Within LAK, AgBGeO4 (I-4, No. 82) (remark: doubtful: it includes the strain energy of another functional's geometry) is found to have a formation enthalpy of -1.78 eV/atom. Within LAK, ScIn3Cr2O12 (Amm2) is found to have an effective mass of electrons of 1.47 mₑ. Within PBEsol+DMFT, a (100) thin film of VZrSb (ca. 8 Å thick, in the ordered crystal's own setting) is found to have a largest screened d-shell local moment in the paramagnetic phase of 0.922 μ_B, an instantaneous d-shell moment (maximum over sites) of 2.209 μ_B and a quasiparticle mass renormalisation of 1.485. An ultrathin sheet of PtZrSSe3 (Cm, No. 8) (2-layer-thick film) was studied in MS-PBEl (remark: doubtful), where its orientationally averaged effective hole mass (harmonic average) equals 0.500 mₑ. PtVNb6(100) surface (I4/mmm, No. 139) (9.1 Å thin film) was studied in r²SCAN, where its avg. NN distance r_NN equals 2.702 Å, its z_max − z_min of the slab's atomic positions equals 6.819 Å and its smallest interatomic separation equals 2.633 Å. Within PBEsol, the (101) surface of Ag7Cu3 (P4/mmm) (8.5 Å film) is found to have a DOS near E_F (about ±0.2 eV) of 0.330 states/eV per atom. MnK2Cl4Br2(101) surface (I4/mmm, No. 139) (11.3 Å thin film) was studied in vdW-DF-C09 (remark: doubtful: it includes the strain energy of another functional's geometry), where its surface energy γ equals 0.23 J/m². Within PBEsol, TaSi (Pnma, No. 62) is found to have a DOS near E_F (about ±0.4 eV) of 0.532 states/eV per atom. Within HSE06, Cr2MoCo5 (Cmmm) is found to have a DOS near E_F (about ±0.4 eV) of 0.632 states/eV per atom. ordered Sn0.25Ge0.75(100) surface (C2, No. 5) (slab thickness 10.4 Å, H-passivated) was studied in BEEF-vdW, where its E_vac − E_CBM equals 4.09 eV. Au substituting for Co in MnCo2Al (Fm-3m) (1 in 16) was studied in PBEsol, where its DOS near E_F (about ±0.4 eV) equals 0.556 states/eV per atom, its DOS spin polarization near E_F equals 66.01 %, its total spin moment per cell equals 34.02 μ_B and its largest local spin magnetic moment μ_spin equals 2.726 μ_B. Within AM05, Cd substituting for Cu (next to 6 Ag and 6 Cu) in Ag2Cu3 (P42/m) (1 in 18) is found to have a DOS near E_F (about ±0.4 eV) of 0.286 states/eV per atom. ordered Si1.5Ge0.5C(100) surface (Pmn21, No. 31) (4.7 Å thin film) was studied in PBEsol, where its DOS near E_F (about ±0.2 eV) equals 0.336 states/eV per atom. The (010) surface of Na2PtS2 (Immm) (16.5 Å film) was studied in rev-vdW-DF2 (remark: doubtful: it includes the strain energy of another functional's geometry), where its surface energy γ equals 0.58 J/m². Within r²SCAN+SOC, YbZn2As2 (P-3m1) is found to have a DOS near E_F (about ±0.2 eV) of 2.673 states/eV per atom. Within LDA+U, cubic perovskite UKO3 is found to have a largest local spin magnetic moment μ_spin of 0.847 μ_B. As measured, it has an ordered moment of 0.2 μB (for U, roughly, at a low temperature, by neutron diffraction, on a powder). Within PET-OMat-S (machine-learned potential), a neutral Sb vacancy (site 4 of 6) in InAl5Sb6 (P3m1) (48-atom cell, from the pure elements) is found to have a ΔE_f of 3.22 eV. Within LDA, AlNiPtCo (R3m, No. 160) is found to have a net spin moment of 0.36 μB per atom. A neutral interstitial oxygen atom (O_{i}) in Al4Sc3YN8 (Cm, No. 8) (supercell size: 48 atoms, reference: pure elements) was studied in optPBE-vdW (remark: doubtful: it includes the strain energy of another functional's geometry), where its ΔE_f equals -0.51 eV. Within MACE-MPA-0 (machine-learned potential), a neutral Al-on-Ni antisite in NbMoNi2Al4 (P-4m2) (32-atom cell, from the pure elements) is found to have a ΔE_f of -0.61 eV. In5Y4Ba(110) surface (P4/mmm, No. 123) (8.0 Å thin film) was studied in PBEsol, where its computed energy gap equals 0.00 eV. Within HSE06, ordered Hf0.8Ti0.2N(110) surface (I4/m, No. 87) (19.9 Å thin film) (remark: doubtful: it includes the strain energy of another functional's geometry) is found to have a surface energy γ of 2.42 J/m². Within vdW-DF, AlAg(100) surface (P4/mmm, No. 123) (7.1 Å thin film) (remark: doubtful) is found to have a DOS near E_F (about ±0.2 eV) of 0.387 states/eV per atom. huntite-type Al3ErB4O12 was studied in TASK, where its largest local spin magnetic moment μ_spin equals 2.881 μ_B. Within LDA, ZnHg4Se2Te3(11-20) surface (R3m, No. 160) (6.6 Å thin film) (remark: doubtful: it includes the strain energy of another functional's geometry) is found to have a surface energy γ of 0.25 J/m². Within PBEsol, a neutral mercury self-interstitial (Hg_{i}) in HgCd4S2Se3 (P1, No. 1) (supercell size: 30 atoms, reference: pure elements) is found to have a ΔE_f of 1.83 eV. ordered Mg0.2Zn0.8Zr(101) surface (P4/mmm, No. 123) (13.0 Å thin film) was studied in GAM, where its DOS near E_F (about ±0.2 eV) equals 0.834 states/eV per atom. Within r²SCAN+rVV10, Ni2TiLaGe2(11-20) surface (P-3m1, No. 164) (8.2 Å thin film) (remark: doubtful: it includes the strain energy of another functional's geometry) is found to have a surface energy γ of 1.90 J/m². Within r²SCAN, ordered Cd0.5Zn0.5S(110) surface (Pmn21, No. 31) (6.8 Å thin film) is found to have an E_vac − E_CBM of 3.84 eV. Within HSE06, tin replacing magnesium (Sn_{Mg}) in anti-bixbyite trimagnesium dinitride (substituted fraction x = 1/24) is found to have an energy of substitution of 3.70 eV. Within HSE06, a (110) thin film of zirconium oxide (~7 Å thick, outermost O replaced by Se) is found to have a computed min. direct gap of 0.617 eV. Ga4Ba (I4/mmm, No. 139) was studied in r²SCAN, where its average volume per atom equals 22.4 Å³ per atom. Experimentally, it has a volume of 22.48 Å³/atom (diffraction).